Simulation summary

NiAs-type aluminium arsenide [P6_3/mmc] by SCAN -> density of states within about 0.2 eV of the Fermi energy 0.156 states/eV per atom, mean Fermi velocity ⟨vF⟩ 7.397 10⁵ m/s
MgAl2Te4 [R-3m] by rev-vdW-DF2 -> D_calc 4.460 g/cm³, mean NN distance 2.646 angstrom, unit cell dimension a 4.244 angstrom, unit-cell parameter c 42.15 angstrom, first-shell ⟨d⟩ at the Te site 2.683 angstrom
ZrNb3Al2C2 [P3m1] by PBEsol -> G_Hill 114.6 GPa, E_VRH 281.0 GPa, elastic tensor component C11 316.0 GPa, elastic tensor component C12 91.92 GPa, elastic tensor component C13 108.9 GPa, elastic tensor component C33 286.8 GPa
Ga3AlSbAs3 [Pmm2] by PET-OMAD-S (machine-learned potential) -> bulk modulus 59 GPa
ordered Fe2Sb0.25As0.75 [I4mm] by HSE06 -> calculated E_gap 0.00 eV
GeSi5 [P3m1] by r2SCAN -> unit cell dimension a 3.871 angstrom, unit-cell parameter c 9.477 angstrom, D_calc 2.877 g/cm³, mean NN distance 2.360 angstrom, minimum first-shell coordination distance d_min of Si 2.349 angstrom, distance from silicon to the furthest atom in its first coordination sphere 2.403 angstrom
3R beta-CuCNS [R3m], +2% axial strain in the [11-20] direction by PBEsol (remark: without LO-TO splitting) -> highest-frequency Γ mode without LO–TO splitting 2161 cm^-1; vs experiment: unstrained CuCNS (3-layer polytype, R3m): highest zone-centre phonon = 2173 cm⁻¹ (powder, Raman)
manganese diantimonide (MnSb2) [I4/mcm] by HSE06 -> bulk modulus 61 GPa